| formula | space group | case | functional | remark | maximum local spin moment [μ_B] | measured |
|---|---|---|---|---|---|---|
| Gd3AlO | C222 | - | HSE06 | - | 7.096 | - |
| Mn2GeO4 | Pbam | (010) surface, 4.6 Å film | r2SCAN | not the ground state; doubtful: the result may have an error that comes from the set-up or the analysis | 4.056 | - |
| FeCo2F6 | P-31m | - | OFR2 | - | 3.728 | - |
| DySI | Pmmn | - | LDA | not the ground state | 4.793 | - |
| TlFeBr3 | Pnma | - | optPBE-vdW | - | 3.448 | - |
| dicesium uranium hexabromide (Cs2UBr6) | Fm-3m | - | MGGAC | - | 2.122 | - |
| RaCuB2O5 | C2 | - | r2SCAN | - | 0.678 | - |
| FrRbMnF5 | Pmmm | - | r2SCAN | - | 3.411 | - |
| Sr2SbSnP | P-1 | Cd substituting for Sb, 1 in 6 | r2SCAN | doubtful: the result may have an error that comes from the set-up or the analysis | 0.107 | - |
| KNaMnH6 | F-43m | - | mTASK | - | 3.495 | - |
| potassium chromite (KCrO2) | P6_3/mmc | (11-20) surface, film thickness 4.6 Å | r2SCAN | not the ground state | 2.611 | - |
| Cs4CrTe4 | I-42m | (110) surface, 21.2 Å film | PBEsol | - | 2.198 | - |
| Li2NiO2 (0001) surface | P-3m1 | film thickness 9.9 Å | WC | - | 1.540 | - |
| CaV2O4 | I41/amd | - | optPBE-vdW | - | 1.689 | CaV2O4 (low-temperature monoclinic distorted CaFe2O4 type, P21/c): ordered moment = 1.3 μB (single crystal, for V, 4.2 K, zero-field 51V NMR) |
| Ba3MgFe2O9 | P-3m1 | - | r2SCAN | - | 2.369 | - |
| manganese(IV) oxide (MnO2) | - | (001) surface slab, around 10 angstroms thick, outermost oxygen swapped out for selenium | HSEsol | - | 3.236 | - |
| TiVRhGa (110) surface | F-43m | film thickness 8.6 Å | HSE06 | - | 2.532 | - |
| KScRu2O6 | Imm2 | - | HSE06 | - | 1.204 | - |
| neptunium(III) iodide (NpI3) | P6_3/m | - | LDA+U | not the ground state | 3.871 | - |
| VP2S6 | R3 | isolated sheet, 2 ML | TASK | - | 1.645 | - |
| Ti2Ta2Co | I4/mmm | - | HSE06 | - | 1.626 | - |
| NdO2 | C2/m | (010) surface, 8.0 Å film | PBEsol | - | 2.857 | - |
| ReOCl4 | I4 | - | BEEF-vdW | - | 0.693 | - |
| TiMnO4 | P2_1/c | - | AM05 | - | 2.530 | - |